Simulation summary

Q: What does r2SCAN+U give for Li3 Ni2 O6 Sb1 (Fddd)?
A: The magnetic moment per atom is 0.00 μB per atom.

Task: estimate the r²SCAN result for Ag3 Li1 O6 Pb1 Ti1 (C2).
Answer: formation enthalpy -1.43 eV per atom

Q: What does r2SCAN+rVV10 give for O6 Ti1 Tl8 (R3̄)?
A: The bulk modulus is 30 GPa.

When VO(SO4) (P4/n) is measured, the volume is 11.48 Å³/atom (diffraction).
Task: estimate the r²SCAN result for alpha-VO(SO4) (P4/n).
Answer: average volume per atom 11.4 A^3/atom

Task: estimate the r2SCAN+rVV10 result for the (107) surface of Lu2Pd (I4/mmm).
Answer: E_vac − E_F 3.37 eV

Q: What does the study of a defect (r2SCAN, against HSE06's band edges, with one trapped carrier's self-interaction removed) give for a Na-on-Ca substitution in Bi4 Br9 Ca12 K3 Se3 (R32)?
A: The ΔE_f of the defect at midgap under optimal growth conditions for its formation is -0.05 eV.

Q: What does HSE06 give for KLaTiOF6 (P21)?
A: The calculated minimum direct band gap is 5.69 eV and the calculated E_g^SOC is 5.68 eV.

Q: What does r²SCAN give for As13 Ba1 S7 Sc19 (Pmmm)?
A: The calculated density is 4.50 g/cm3, the energy above the lowest-energy combination of other phases is 35 meV/atom, the atomisation energy per atom is 5.20 eV per atom and the DOS at E_F is 0.28 per eV per atom.

Task: estimate the r²SCAN result for As3 Ge1 N4 Sr12 (P2₁/m).
Answer: highest magnetic moment on any atom 0.20 μB, saturation magnetization 0.00 T, magnitude of the spin polarisation of the Fermi-level density of states 0.00 % and E(lowest non-FM order) − E(FM) -8 meV per magnetic atom

Task: estimate the r²SCAN result for Ac3 O4(0001) surface (P3̄1m) (remark: may be polar).
Answer: surface energy σ 0.90 J/m²

Q: What does r²SCAN give for Hf5 In5 Ru8(100) surface (Cmmm)?
A: The surface energy σ is 0.56 J/m².

Task: estimate the r²SCAN result for Ca3 Hf4 La1 O12 (Pm).
Answer: magnetic moment per atom 0.00 μB per atom

Q: What does r²SCAN give for Nb5N6 (C2/m)?
A: The ⟨γ⟩_Wulff is 1.32 J/m², the area fraction of the dominant facet family in the Wulff shape is 67 %, the flatness of the equilibrium crystal habit is 1, the Wulff shape elongation is 1.08, the sphericity (Wulff construction) is 0.82 and the energy of formation for a particle 5 nanometres in size is -1.083 eV per atom.

Q: What does r²SCAN give for Al2 C3 N6(101̄0) surface (R3̄c)?
A: The surface energy σ is 0.66 J/m².

Task: estimate the r2SCAN+rVV10 result for H1 Mg8 N6 Na2 P8 Rb1 Th6 (I4/mmm).
Answer: formation enthalpy -1.28 eV per atom

Q: What does r²SCAN give for Ga2 Mg3 Ru1 (Immm)?
A: The calculated electronic band gap is 0.00 eV.

Q: What does r²SCAN give for Cu2 Fe2 Si1 (Cmcm)?
A: The calculated density is 7.71 g/cm3, the energy above the lowest-energy combination of other phases is 31 meV/atom, the atomisation energy per atom is 4.46 eV per atom and the DOS at E_F is 0.29 per eV per atom.

Q: What does r²SCAN give for N8 Sc5 W1 Zr2 (C2/m)?
A: The bulk modulus is 245 GPa.

Task: estimate the r²SCAN result for Ni1 Si1 V1 (P4/nmm).
Answer: highest magnetic moment on any atom 1.33 μB, saturation magnetization 0.00 T, magnitude of the spin polarisation of the Fermi-level density of states 0.00 % and E(lowest non-FM order) − E(FM) -104 meV per magnetic atom

Task: estimate the r²SCAN result for L10 CoNi(201) surface.
Answer: surface energy σ 2.52 J/m²

Q: What does DD-RSH-CAM with spin-orbit coupling give for zinc sulphide (R3m)?
A: The calculated DD-RSH-CAM direct–fundamental gap difference E_g,dir − E_g is 0.00 eV.

Q: What does r²SCAN give for Hf11 Ni1 O24 (P2)?
A: The modulus of rigidity is 80 GPa and the Young's modulus is 208 GPa.

Task: estimate the r²SCAN result for lithium niobate-type zinc metagermanate(011̄5) surface (remark: may be polar).
Answer: surface energy σ 1.55 J/m²

Q: What does r²SCAN give for zirconium(IV) nitride (C2/c)?
A: The magnetic moment per atom is 0.00 μB per atom.